In the lab, Mn (I-43m) shows a volume of 12.21 Å³/atom (298 K, diffraction).
Q: What does PBEsol give for Mn (space group Fm-3m)?
A: The volume is 10.4 Å³ per atom.

Task: estimate the PBEsol result for GaN3ScY (space group P3m1).
Answer: volume 11.6 Å³ per atom